Computed values

crystal & space group & system & theory & volume per atom [A^3/atom] & experiment \\
\hline
Rh$_{2}$IrAl$_{3}$ & P4/mmm, no. 123 & - & LAK & 13.6 & - \\
InAl$_{4}$P$_{2}$Sb$_{3}$ & R3m, no. 160 & under 4 GPa & PET-OMat-S (machine-learned potential) & 25.7 & - \\
CaPd$_{7}$ & Fm$\bar{3}$m, no. 225 & - & LDA & 14.9 & - \\
YGaF$_{6}$ & Fm$\bar{3}$m, no. 225 & under biaxial strain of +1% in the (001) plane & r2SCAN & 17.0 & - \\
CaBi$_{2}$ZrO$_{6}$ & R$\bar{3}$, no. 148 & - & r2SCAN & 15.3 & - \\
Al$_{2}$O$_{3}$ & P6$_{3}$/mmc, no. 194 & - & r2SCAN+SOC & 9.0 & Al2O3 (R-3c): volume = 8.48 Å³/atom (diffraction) \\
Ta$_{3}$Sn & P4/mmm, no. 123 & - & r2SCAN & 18.5 & Ta3Sn (Pm-3n): volume = 18.36 Å³/atom (diffraction) \\
InGeI$_{2}$Br & Cm, no. 8 & - & LDA & 32.7 & - \\